Sc3RuCo2Sn3 (space group P-62m), (10-10) surface, 6.4 Å film by BEEF-vdW => density of states within about 0.2 eV of the Fermi energy 0.930 states/eV per atom, maximum site-projected spin moment 0.002 Bohr magnetons
PtNi5Ga2 (space group I4/mmm), Pb substituting for Ga, 1 in 8 by TASK => density of states within about 0.4 eV of the Fermi energy 0.683 states/eV per atom, spin polarization around the Fermi energy -57.89 %, net μ_spin per cell 7.116 Bohr magnetons, maximum site-projected spin moment 0.449 Bohr magnetons
C3Cr2Ta2 (space group C2/m, no. 12), (110) surface plane, 8.6 Å slab by GGA-PBEsol => density of states within about 0.2 eV of the Fermi energy 0.744 states/eV per atom
CrMoW (space group P4/nmm, no. 129), (100) surface plane, 6.1 Å slab by GGA-PBEsol => γ_surf 3.70 J/m2
Ge3Pt4Se4Sn (space group P1, no. 1) by HSE => volume 18.9 Å³/atom
Hf2ZrTiN2 (space group Amm2), (010) surface, 11.2 Å film by r²SCAN+SOC (remark: doubtful: it includes the strain energy of another functional's geometry) => γ_surf 2.44 J/m2
MnGaGe (space group P4/nmm), Ni substituting for Ga, 1 in 8 by r²SCAN => density of states within about 0.4 eV of the Fermi energy 0.382 states/eV per atom, spin polarization around the Fermi energy 6.26 %, maximum site-projected spin moment 2.400 Bohr magnetons
karrooite (MgO5Ti2), Mg-site Fe, sublattice concentration 1/6 by r²SCAN => lattice parameter a 3.733 Å, b 9.720 Å, cell parameter along the c axis 10.02 Å, mean dopant–neighbour distance over the 6 closest atoms 2.100 Å, per-atom volume change ΔV/V0 0.173 %
CaZn2Sb2 (space group Amm2), Si substituting for Sb (8-fold site), 1 in 12 by HSE => density of states within about 0.4 eV of the Fermi energy 0.182 states/eV per atom
CoAl3 (space group P-3m1), (11-20) surface, 8.4 Å film by GGA-PBEsol => work function 4.06 eV
Ge6Se5Te (space group Cm, no. 8), (010) surface plane, 11.9 Å slab by r²SCAN => γ_surf 0.31 J/m2
AsIn4N2Sb (space group Pmm2, no. 25), neutral As vacancy, periodic cell with 32 atoms by GGA-PBEsol => density of states within about 0.4 eV of the Fermi energy 0.198 states/eV per atom
Pb5S4Se4Sn3 (space group Pmm2, no. 25), Sn-site Ga (site 3 of 3), sublattice concentration 1/6 by r²SCAN => lattice parameter a 5.971 Å, b 6.009 Å, cell parameter along the c axis 12.13 Å, mean dopant–neighbour distance over the 6 closest atoms 2.994 Å, per-atom volume change ΔV/V0 -1.519 %
Al4IrNi2Pt (space group I4mm, no. 107), (100) surface plane, 8.1 Å slab by r²SCAN => work function 4.96 eV
GeSe12Si3Sn2 (space group P1, no. 1) by PET-MAD-S 1.6+D3(BJ) (machine-learned potential) => volume 27.1 Å³/atom
Ba2IP (space group R-3m, no. 166), (11-20) surface plane, 4.7 Å slab by r²SCAN => E_vac − E_VBM 3.14 eV
LaMn7O12 (space group Im-3, no. 204), neutral O vacancy, periodic cell with 40 atoms by GGA-PBEsol => density of states within about 0.4 eV of the Fermi energy 0.430 states/eV per atom, spin polarization around the Fermi energy -11.19 %, net μ_spin per cell 54.83 Bohr magnetons, maximum site-projected spin moment 3.712 Bohr magnetons
CoFe5 (space group P-3m1, no. 164), (11-20) surface plane, 4.0 Å slab by HSE12s => work function 4.75 eV
BMg3N3 (space group P4/mmm, no. 123), (110) surface plane, 6.5 Å slab by HSE => ⟨dNN⟩ 1.740 Å, separation of the film's two opposite outermost atomic planes 4.489 Å, closest atom–atom distance 1.340 Å
C14 Co2Ta (space group P6_3/mmc, no. 194), Co-site Zn (site 1 of 2), sublattice concentration 1/24 by r²SCAN => density of states within about 0.4 eV of the Fermi energy 1.192 states/eV per atom, spin polarization around the Fermi energy -13.89 %, net μ_spin per cell 36.93 Bohr magnetons, maximum site-projected spin moment 1.676 Bohr magnetons
PScSr, (100)-oriented film, film thickness ~10 Å, plane indexed on the ordered lattice, Sn replacing the outermost Sc atoms by GGA-PBEsol => ⟨dNN⟩ 2.800 Å, distance between the outermost atomic planes 9.229 Å, separation between a replacement atom and the closest atom in the rest of the thin film 2.723 Å
ZnIn2S4 (space group P63mc), neutral S vacancy (next to 3 In and 1 Zn), 42-atom cell by HSE06@PBE => calculated max. energy gap near EF 1.067 eV, calculated E_LUMO − E_HOMO 1.067 eV [experiment: undoped ZnIn2S4 (hexagonal, P63mc): optical gap 2.44 eV (powder, hydrothermal flower-like particles about 1 um across, approximate value, UV-vis diffuse reflectance)]
SrS3 (space group P-421m), (100) surface, 16.6 Å film by DFT-LDA => calculated energy gap 1.28 eV
AgSi2SnTe4 (space group P2/m, no. 10) by SevenNet-l3i5 (machine-learned potential) => volume 26.7 Å³/atom
Ba2Ga3Mg6 (space group P31m, no. 157), Ga-site Si, sublattice concentration 1/9 by r²SCAN => substitution energy E_sub -0.20 eV
corundum-type In2S3, In-site Au, sublattice concentration 1/12 by GW (G₀W₀@r²SCAN) => calculated max. energy gap near EF 1.146 eV, calculated E_LUMO − E_HOMO 1.146 eV [experiment: undoped In2S3 (beta, tetragonal, I41/amd): band gap 2.0 eV (single crystal, optical absorption)]
AsCuSe (space group Pnma, no. 62), (100) surface plane, 17.4 Å slab by r²SCAN+SOC (remark: doubtful: it includes the strain energy of another functional's geometry) => γ_surf 0.38 J/m2
Au2Al (space group Fm-3m) by GGA-PBEsol => density of states within about 0.2 eV of the Fermi energy 0.332 states/eV per atom, ⟨vF⟩ 13.11 10⁵ m/s
Y3Zn11 (space group C2/m, no. 12), neutral interstitial Y, 28-atom cell, Y-rich growth conditions by MACE-MPA-0 (machine-learned potential) (remark: doubtful) => formation energy 1.99 eV
Ge3I2S2 (space group C2/m, no. 12), isolated sheet, 1 ML by DFT-LDA (remark: doubtful) => mh* (harmonic average over directions) 0.125 m0
Hg2ZnSTe2 (space group P3m1), Li substituting for Hg (next to 4 Te), 1 in 8 by HSE => calculated max. energy gap near EF 0.235 eV, calculated E_LUMO − E_HOMO 0.000 eV
HfZrTiNi4AsP3 (space group Pm) by DFT-LDA (remark: doubtful: the average over energy may be far from the value at the Fermi level itself, and can even change the other way) => density of states within about 0.4 eV of the Fermi energy 0.387 states/eV per atom